DFT results

formula & space group & system & theory & remark & result & observed \\
\hline
hexagonal ordered W$_{0.4}$Mo$_{0.6}$C & P$\bar{6}$m2 & - & MACE-MPA-0 (machine-learned potential) & - & bulk elastic modulus 415 GPa & - \\
tetragonal Ga$_2$AlNP$_2$ & I$\bar{4}$m2 & -1.5% axial strain in the [001] direction & DFT-r2SCAN & - & softest optical mode frequency at q = 0 (negative if unstable) 114.3 cm-1; average lattice thermal conductivity at room temperature 27.59 W/m·K; lattice thermal conductivity κ$_⊥$ (normal to c) at room temperature 30.61 W/m·K; directionally averaged lattice thermal conductivity at room temperature without isotope scattering 28.26 W/m·K & - \\
tetragonal Al$_4$NP$_2$Sb & P$\bar{4}$m2 & - & HSE03 & - & C33 117.8 GPa; C44 55.52 GPa; isotropic Poisson ratio (VRH) 0.275; Vickers hardness H$_V$ from an empirical formula 7.419 GPa; polycrystalline longitudinal sound velocity 6.897 km/s; speed of sound (shear waves, polycrystal) 3.840 km/s & - \\
trigonal Rh$_2$In$_2$Sn & P$\bar{3}$m1 & biaxially strained by -1.5% in the (0001) plane & DFT-r2SCAN & - & calculated band-gap energy 0.00 eV & - \\
tetragonal Ta$_2$AgGa$_5$ & P4/mmm & in the Ta$_2$AgAl$_5$ lattice & BEEF-vdW & - & electronic DOS in a window of about ±0.2 eV centered on the Fermi energy 0.480 states/eV per atom & - \\
hexagonal YAuSn & P6$_3$mc & - & DFT-PBEsol & without LO-TO splitting & top zone-centre optical mode 184 cm-1 & - \\
Y4Zr4PbSb3 & I4mm & - & DFT-HSE06 & - & formation energy per atom -0.88 eV atom⁻¹ & - \\
tetragonal BaAg$_2$SiSe$_4$ & I$\bar{4}$2m & biaxially strained by +1.5% in the (001) plane & DFT-PBEsol & without LO-TO splitting & top zone-centre optical mode 398 cm-1 & - \\
tetragonal BaPtZnGe$_2$ & I$\bar{4}$m2 & - & DFT-r2SCAN & - & formation energy per atom -0.59 eV atom⁻¹ & - \\
Li2InGaS4 & I-4 & - & DFT-PBEsol & - & softest optical mode frequency at q = 0 (negative if unstable) 94.93 cm-1; average ε$_∞$ 5.091; directionally averaged long-wavelength refractive index 2.256; birefringence Δn (n$_e$ − n$_o$) 0.073 & - \\
LaGa2AlSb4 & C2/m & - & DFT-PBEsol & - & electronic DOS in a window of about ±0.2 eV centered on the Fermi energy 0.533 states/eV per atom & - \\
orthorhombic TiPdGeSi & Pmn2$_1$ & - & optPBE-vdW & - & electronic DOS in a window of about ±0.2 eV centered on the Fermi energy 0.501 states/eV per atom & - \\
MnHfN2 & P3m1 & on the lattice of ZnHfN2 & PBEsol+DMFT & - & calculated band-gap energy 1.92 eV & - \\
LaLuO3 & Pnma & -1% uniaxial strain along [100] & DFT-r2SCAN & - & ε(0) 32.7 & unstrained LaLuO3 (perovskite, Pnma): static permittivity = 22 (single crystal) \\
tetragonal Zn$_4$AuCu & P4/mmm & in the Pd$_4$AuCu lattice & HSE12s & - & electronic DOS in a window of about ±0.2 eV centered on the Fermi energy 0.211 states/eV per atom & - \\
trigonal dimolybdenum carbide & P$\bar{3}$1m & - & DFT-HSE06 & - & electronic DOS in a window of about ±0.2 eV centered on the Fermi energy 0.490 states/eV per atom & - \\
tetragonal erbium oxyfluoride & P4/nmm & - & DFT-PBEsol & - & mean atomic volume 11.2 Å³ per atom & - \\
tetragonal Cs$_2$SrZnI$_2$Br$_4$ & I4/mmm & - & vdW-DF-cx & - & calculated min. direct gap 2.660 eV & - \\
rhombohedral KBe$_2$BO$_3$F$_2$ & R32 & - & DFT-HSE06 & - & calculated band-gap energy 7.87 eV & optical gap = 9.7 eV (7 K, lowest) \\
rhombohedral Ti$_2$SiN & R3m & - & MVS & - & electronic DOS in a window of about ±0.2 eV centered on the Fermi energy 0.287 states/eV per atom; average Fermi velocity 5.834 10⁵ m/s & - \\
zincblende beryllium sulfide & - & +2% strain along [001], no Poisson relaxation & M06-SX & - & calculated band-gap energy 4.13 eV & unstrained BeS (F-43m): band gap = 5.5 eV \\
hexagonal Ca$_3$NiAl$_3$Si$_2$ & P$\bar{6}$2m & - & DFT-HSE06 & doubtful: it includes the strain energy of another functional's geometry & formation energy per atom -0.45 eV atom⁻¹ & - \\
rhombohedral Fe$_2$Pd$_2$Al & R$\bar{3}$m & - & DFT-PBEsol & - & electronic DOS in a window of about ±0.2 eV centered on the Fermi energy 0.820 states/eV per atom; spin polarisation near the Fermi level -53.70 %; G$_H$ 49.84 GPa; E$_{VRH}$ 136.6 GPa; C11 294.1 GPa; C12 152.4 GPa & - \\
Pd8SnGe & C2/m & - & HISS & - & calculated band-gap energy 0.00 eV & - \\
hexagonal LuAgSn & P6$_3$mc & in the ScAgSn lattice & DFT-PBEsol & doubtful & Drude plasma energy ħω_p along the c axis 1.798 eV & - \\
trigonal FrLi$_3$S$_2$ & P$\bar{3}$m1 & - & SCAN+rVV10 & - & formation energy per atom -1.18 eV atom⁻¹ & - \\
rhombohedral NiCoO$_2$ & R$\bar{3}$m & - & HISS & - & calculated band-gap energy 0.00 eV & - \\
cubic Cd$_3$PbSe$_4$ & Pm$\bar{3}$m & - & DFT (LDA) & doubtful: it includes the strain energy of another functional's geometry & mixing enthalpy with respect to Fm$\bar{3}$m PbSe and Fm$\bar{3}$m CdSe 39.12 meV atom⁻¹ & - \\
monoclinic BaCrSO & P2$_1$/m & - & DFT-r2SCAN & - & mean atomic volume 19.9 Å³ per atom & - \\
orthorhombic ordered Ta$_{0.5}$Nb$_{0.5}$As$_{0.5}$P$_{0.5}$ & Imm2 & - & HISS & - & electronic DOS in a window of about ±0.2 eV centered on the Fermi energy 0.089 states/eV per atom & - \\
rhombohedral Zn$_7$S$_6$Se & R3m & - & DFT-PBEsol & without LO-TO splitting & top zone-centre optical mode 337 cm-1 & - \\
rhombohedral Pb$_4$GeCSn$_2$ & R3m & - & DFT-PBEsol & - & formation energy per atom 0.62 eV atom⁻¹ & - \\